DFT results

formula  space group  system  method  remark  result  measured
Mg$_3$STe$_2$  I$\bar{4}$m2, #119  -  DFT-LDA  -  calculated E$_g$ 1.9 eV  -
w-BN  P63mc  -1.2% biaxial strain in the (10-10) plane  DFT (PBEsol)  -  polycrystalline longitudinal elastic wave velocity v$_l$ 16.35 km s⁻¹; transverse sound velocity v$_t$ of the polycrystalline aggregate 10.63 km s⁻¹; Debye temperature derived from elastic moduli 1937 K  unstrained BN (wurtzite, P63mc): longitudinal speed of sound 16000 m/s (orientational average, inelastic X-ray scattering), transverse speed of sound 11450 m/s (orientational average, inelastic X-ray scattering), Debye temperature 1400 K (300 K)
Sn$_3$Se$_2$Te  P$\bar{3}$m1, #164  -  DFT-LDA  -  G$_H$ 31.36 GPa; isotropic Young's modulus in the Voigt–Reuss–Hill (VRH) scheme 79.45 GPa; C$_{11}$ 97.53 GPa; C$_{12}$ 28.75 GPa; C$_{13}$ 44.99 GPa; C$_{33}$ 78.31 GPa  -
B2 CoGa  Pm-3m  on the lattice of CoAl  DFT (PBEsol)  -  mean density of states in a window of roughly ±0.2 eV centred on E$_F$ 0.576 states/eV per atom; Fermi velocity averaged over the Fermi surface 2.683 10⁵ m/s; maximum local spin moment 0.000 Bohr magnetons; direction-averaged Drude plasma frequency 4.308 eV; ρ$_{0λ}$ averaged over transport directions 13.66 10⁻¹⁶ Ω m²  -
PtS  P42/mmc  -  DFT (r2SCAN)  -  mean atomic volume 19 Å³ per atom  volume 18.36 Å³/atom (diffraction)
zinc-blende Si$_{0.5}$Ge$_{0.5}$  -  -1% (001) biaxial strain  BLYP  -  direction-averaged hole mass m$_h$ (harmonic mean) 0.102 m₀; ΔE vs. the undeformed cell 2.030 meV atom⁻¹; mean in-plane stress σ$_∥$ (positive = tensile) -1.368 GPa  -
ordered Sc$_{0.5}$Ga$_{0.5}$N  P3m1, #156  at a pressure of 5 GPa  PET-OMat-S (machine-learned potential)  -  average lattice thermal conductivity at 300 K 44.81 W/m·K; κ$_{ph}$(300 K) perpendicular to the c axis 48.87 W/m·K; lattice contribution to the c-axis thermal conductivity at 300 K 36.69 W/m·K; isotopically pure lattice thermal conductivity κ$_{pure}$ at 300 K, averaged over x, y and z 46.21 W/m·K  -
Hg2ZnS3  P3m1  -  DFT (PBEsol)  -  C$_{44}$ 17.54 GPa; Voigt-Reuss-Hill Poisson ratio ν$_{VRH}$ 0.364; polycrystalline longitudinal elastic wave velocity v$_l$ 3.656 km s⁻¹; transverse sound velocity v$_t$ of the polycrystalline aggregate 1.690 km s⁻¹; Debye temperature derived from elastic moduli 198.4 K  -
ZnSe  -  +2.4% (001) biaxial strain  DFT (PBEsol)  -  ΔE vs. the undeformed cell 5.773 meV atom⁻¹; mean in-plane stress σ$_∥$ (positive = tensile) 1.745 GPa  -
ZnTe  -  at a pressure of 1 GPa  DFT-LDA  -  mean atomic volume 26 Å³ per atom  ZnTe (F-43m) at ambient pressure: volume 28.22 Å³/atom (diffraction)
otavite (CdCO3)  R-3c  -  DFT (PBEsol)  -  electron effective mass m* 0.58 m₀  -
3R-AgInO$_2$  -  +1% (0001) biaxial strain  PBEsol on HSE06 bands with spin–orbit coupling  -  mean mobility of electrons over crystal directions at 300 K 329.7 cm² V⁻¹ s⁻¹; directionally averaged electron mobility in the plane of the applied strain at T = 300 K 298.4 cm² V⁻¹ s⁻¹; electron mobility perpendicular to the strained plane at 300 K 392.2 cm² V⁻¹ s⁻¹; isotropically averaged hole mobility (T = 300 K) 14.56 cm² V⁻¹ s⁻¹; mean mobility of holes parallel to the strained plane at 300 K 16.05 cm² V⁻¹ s⁻¹; hole mobility μ$_h$ normal to the plane of strain at 300 K 11.57 cm² V⁻¹ s⁻¹  AgInO2 (delafossite, R-3m): electron mobility 1.4 cm²/(V s) (film, 3.3e+20 carriers per cm³, 298 K, Hall mobility, Sn-doped, degenerate n-type)
GaAlSb2  I-42d  -  DFT (PBEsol)  -  formation energy from the elements -0.1 eV atom⁻¹  -
Ga$_2$BAs$_3$  I$\bar{4}$m2, #119  -  HSE06@PBE  -  calculated E$_g$ 1.2 eV  -
B20 PtAl  P2$_1$3, #198  at a pressure of 3 GPa  PW91  -  mean density of states in a window of roughly ±0.2 eV centred on E$_F$ 0.176 states/eV per atom  -
Nb$_2$AlC MAX phase  P6$_3$/mmc, #194  [0001] axis strained by +3.6%, remaining dimensions unchanged  PET-OMAD-S (machine-learned potential)  -  ΔE vs. the undeformed cell 15.77 meV atom⁻¹; uniaxial stress (+ tensile, − compressive) 9.227 GPa  -
WMoCSi  P3m1, #156  -  DFT (PBEsol)  -  ρ$_{0λ}$ averaged over transport directions 15.46 10⁻¹⁶ Ω m²; in-plane ρ$_0$ × λ (⊥ c) 19.09 10⁻¹⁶ Ω m²; c-axis resistivity–mean free path product 11.20 10⁻¹⁶ Ω m²; Voigt-Reuss-Hill Poisson ratio ν$_{VRH}$ 0.249; polycrystalline longitudinal elastic wave velocity v$_l$ 6.939 km s⁻¹; transverse sound velocity v$_t$ of the polycrystalline aggregate 4.009 km s⁻¹  -
Pd  -  -  WC+SOC  -  calculated E$_g$ 0.0 eV  band gap 0 eV (a metal, no gap)
Heusler LiNi$_2$Ge  -  -  DFT-LDA  -  calculated E$_g$ 0.0 eV  -
calcite-type AlBO$_3$  -  -  DFT-LDA  -  direction-averaged hole mass m$_h$ (harmonic mean) 1.267 m₀  -
B19 MoIr  Pmma, #51  -  PET-OMAD-S (machine-learned potential)  -  mean atomic volume 15 Å³ per atom  volume 14.64 Å³/atom (diffraction)
B2 ScRu  -  -  DFT (PBEsol)  -  C$_{44}$ 47.94 GPa; Voigt-Reuss-Hill Poisson ratio ν$_{VRH}$ 0.337; polycrystalline longitudinal elastic wave velocity v$_l$ 5.537 km s⁻¹; transverse sound velocity v$_t$ of the polycrystalline aggregate 2.746 km s⁻¹; Debye temperature derived from elastic moduli 364.8 K  -
BeZnS$_2$  P$\bar{4}$m2, #115  -  GW (G₀W₀@PBE)  -  calculated lowest direct bandgap 4.411 eV  -
GaP  -  -0.8% (001) biaxial strain  HSE06@PBE  -  calculated lowest direct bandgap 2.855 eV  unstrained GaP (F-43m): smallest direct gap 2.74 eV (approximate)
GaAl3As4  P-4m2  -  GLLB-SC  doubtful  electron effective mass m* 0.33 m₀  -
bcc Rb  -  -0.8% (001) biaxial strain  DFT-LDA  -  calculated E$_g$ 0.0 eV  unstrained Rb (Im-3m): band gap 0 eV (a metal, no gap)
NbIr  P4/mmm  -  optB86b-vdW  -  C$_{13}$ 197.1 GPa; C$_{33}$ 458.8 GPa; C$_{44}$ 141.9 GPa; direction-averaged Drude plasma frequency 7.811 eV; unscreened plasma energy in the basal plane 7.860 eV; c-axis unscreened plasma energy 7.710 eV  -
Ruddlesden-Popper Sr$_2$TiO$_4$  I4/mmm, #139  -2% (001) biaxial strain  hybrid DFT (HSE06)  -  calculated lowest direct bandgap 3.683 eV  -
rock-salt BaTe  Fm$\bar{3}$m, #225  +1% (001) biaxial strain  DFT (PBEsol)  -  direction-averaged hole mass m$_h$ (harmonic mean) 0.359 m₀; G$_H$ 17.51 GPa; isotropic Young's modulus in the Voigt–Reuss–Hill (VRH) scheme 43.91 GPa; ΔE vs. the undeformed cell 1.752 meV atom⁻¹; mean in-plane stress σ$_∥$ (positive = tensile) 0.801 GPa  -
D022 TiAl$_3$  -  -  PBE+SOC  -  mean density of states in a window of roughly ±0.2 eV centred on E$_F$ 0.448 states/eV per atom; Fermi velocity averaged over the Fermi surface 4.547 10⁵ m/s  -
B$_2$NP  I$\bar{4}$2d, #122  -  vdW-DF-C09  -  calculated E$_g$ 2.3 eV  -
3C-SiC  -  -  hybrid DFT (HSE06)  -  calculated E$_g$ 2.3 eV  band gap 2.36 eV (3C, approximate)